First-principles data

Task: estimate the HSE06 result for In₃AlP₃N (Pmm2).
Answer: atomic volume 21.0 Å3/atom

Q: What does TASK give for half-Heusler NbFeBi (F-43m)?
A: The hole effective mass m_h* harmonically averaged over directions is 0.985 m₀.

Q: What does LDA give for Tl₂SiCl₆ (Fm3̄m)?
A: The E_form is -1.27 eV/atom.

Task: estimate the r²SCAN result for NbRhAl₂ (P4/mmm) (remark: doubtful).
Answer: mean magnitude of the group velocity on the Fermi surface 5.132 10⁵ m/s

In the lab, unstrained PbSe (Fm-3m) shows a zone-centre TO phonon of 5.4 meV (far-infrared reflection).
Q: What does HSE06 give for clausthalite (lead(II) selenide) (uniaxial strain ε = -3.6% along [111]) (remark: without LO-TO splitting)?
A: The highest phonon wavenumber at q = 0 (without LO–TO splitting) is 52 1/cm.

Task: estimate the HSE06 result for In2GaAsPSb (Cm).
Answer: computed lowest direct bandgap 0.460 eV and hole effective mass m_h* harmonically averaged over directions 0.091 m₀

Task: estimate the HSE12s result for FeSi-type PdAl.
Answer: computed bandgap 0.00 eV

Task: estimate the PBEsol result for Ga₂BAs₂Sb (Imm2) (remark: doubtful).
Answer: relative permittivity ε_r (electronic contribution, averaged over directions) 14.03, κ_l,avg (300 K) 30.98 W/m-K, mean phonon thermal conductivity κ_ph at 300 K, excluding phonon-isotope scattering 31.84 W/m-K and static refractive index n(0) averaged over directions 3.745

As measured, unstrained In2S3 (tetragonal defect spinel, I41/amd) has a highest zone-centre phonon of 367 cm⁻¹ (Raman scattering).
Q: What does WC give for In2S3 (R-3c) (+1% biaxial strain in the (10-10) plane) (remark: without LO-TO splitting)?
A: The highest phonon wavenumber at q = 0 (without LO–TO splitting) is 332 1/cm.

Task: estimate the r²SCAN result for Zn2Hg2Se3Te (P3m1).
Answer: atomic volume 27.5 Å3/atom

When unstrained SrSnO3 (Pnma) is measured, the static permittivity is 12 (ceramic).
Q: What does r²SCAN give for SrSnO3 (Imma) (+2.25% shear strain between [010] and [100])?
A: The static ε_r is 17.7.

Experimentally, unstrained CuAlO2 (P63/mmc) has a volume of 9.99 Å³/atom (diffraction).
Task: estimate the r²SCAN result for 2H delafossite cuprous aluminate (-1.2% isotropic strain within the (112̄0) plane).
Answer: atomic volume 9.7 Å3/atom